- CrTi$_{3}$ZrN$_{5}$ [#107], -0.8% equibiaxial strain in (001): HSE06 theoretical bandgap energy 0.00 eV
- MnFe$_{2}$Ni$_{3}$ [#10], +2% equibiaxial strain in (001): PBE cell parameter a 4.429 Å, unit cell dimension b 2.642 Å, lattice constant c 6.131 Å, calculated density 7.938 g/cm³, avg. NN distance r$_{NN}$ 2.487 Å, shortest Fe–neighbor distance in the first coordination shell 2.434 Å
- wurtzite HgS [P63mc]: PET-OMat-S (machine-learned potential) mean atomic volume 27.0 Å^3/atom; vs experimental value: HgS (F-43m): volume = 25.05 Å³/atom (diffraction)
- L12 TaIr$_{3}$, +1.5% equibiaxial strain in (001): r2SCAN softest optical mode frequency at q = 0 (negative if unstable) 112.0 cm-1